Calculations on tetragonal Ti2RhIrBi2 (space group P-4m2, #115) with HSE yield a theoretical band-gap energy of 1.41 eV.
Calculations on orthorhombic AcSiO2N (space group Cmc21, #36) with HSE yield a theoretical band-gap energy of 3.84 eV.
With HSE, we obtain for Cs2Pa(O2)F5 (space group C2/c) a theoretical band-gap energy of 4.59 eV.
With r²SCAN, we obtain for tetragonal CaCeV2O8 (space group I-4m2, #119) a theoretical band-gap energy of 1.94 eV.
With GGA-PBE, we obtain for hexagonal ZrMnGe (space group P-62m, #189) a theoretical band-gap energy of 0.00 eV.
Calculations on YbMgSi (space group Pnma) with GGA-PBE yield a theoretical band-gap energy of 0.00 eV.
Calculations on rhombohedral Mn2GeTe3 (space group R-3m, #166) with HSE yield a theoretical band-gap energy of 0.73 eV.
Calculations on orthorhombic SrGeP2 (space group Pna21, #33) with HSE yield a theoretical band-gap energy of 2.02 eV.
Calculations on hexagonal TaPtSi (space group P-62m, #189) with r²SCAN yield a theoretical band-gap energy of 0.00 eV.
With HSE, we obtain for cinnabar-type HgTe a theoretical band-gap energy of 0.96 eV. Measurements on HgTe (zincblende, F-43m) find a band gap of 0.0 eV (298 K, zero-gap, direct).
Calculations on hexagonal BaTiS3 (space group P63/mmc, #194) with HSE06 with spin-orbit coupling yield a theoretical band-gap energy of 0.37 eV. As measured, BaTiS3 (quasi-1D hexagonal, P63cm) has a band gap of 0.28 eV (optical absorption).
Calculations on monoclinic BeAl2O4 (space group P21/m, #11) with r²SCAN yield a theoretical band-gap energy of 5.20 eV. In experiments on BeAl2O4 (Pnma), the band gap is 9.0 eV (approximate value).